Calculations on a (001)-oriented surface of ZrTi$_{3}$N$_{3}$ in C2/m with r2SCAN meta-GGA yield a surface formation energy of 2.16 J/m2.
Calculations on Mg$_{2}$HgCdS$_{4}$ in Pmm2 with r2SCAN meta-GGA yield a magnetic moment of 0.00 μ_B/atom.
Calculations on TbB3O6 in C2/c with r²SCAN, at 300 K with vibrations yield a phonon-corrected volume V at 300 K from the r2SCAN meta-GGA of 9.72 A^3/atom. As measured, TbB3O6 (C2/c) has a volume of 9.72 Å³/atom (293 K, diffraction).
Calculations on CoBO3 in Pbca with r2SCAN meta-GGA yield a modulus of rigidity of 175 GPa and a Young's modulus E of 433 GPa.
With Eliashberg theory (on r²SCAN's linear response, with PBEsol's spin-orbit correction), we obtain for LiAuIn in P6$_{3}$/mmc (spin-orbit: if heavy) a r2SCAN superconducting transition temperature from isotropic Eliashberg theory including any spin-orbit correction of 0.4 K, a T$_{c}$ (anisotropic Eliashberg, r2SCAN, any SOC correction included) of 0.5 K, an electron-phonon coupling constant λ of 0.48, a logarithmic average phonon frequency ω$_{log}$ of 8.1 meV, a linear specific heat coefficient γ$_{el}$ (r2SCAN, incl. any SOC correction) of 2.97 mJ/(mol K²) and a r2SCAN London penetration depth λ$_{L}$ in the clean limit, including any SOC correction of 34 nm.
Calculations on W$_{2}$Re$_{4}$B$_{3}$ in Ima2 with r²SCAN+rVV10 yield a ρ$_{calc}$ of 18.11 g/cm³, a ΔE vs. competing phases of 43 meV atom⁻¹, a cohesive energy per atom of 7.78 eV/atom and an electronic DOS g(E$_{F}$) of 0.47 per eV per atom.
Calculations on PbCN$_{2}$ in R$\bar{3}$m with HSE06 hybrid DFT yield a calculated band gap E$_{g}$ of 1.83 eV.
With HSEsol, we obtain for pyrite-type MgTe$_{2}$ a high-frequency dielectric constant ε$_{∞}$ of 8.57, a lowest zone-center optical phonon frequency of 60 cm^-1 and a maximum phonon frequency ω$_{max}$ at Γ (with NAC) of 259 cm^-1.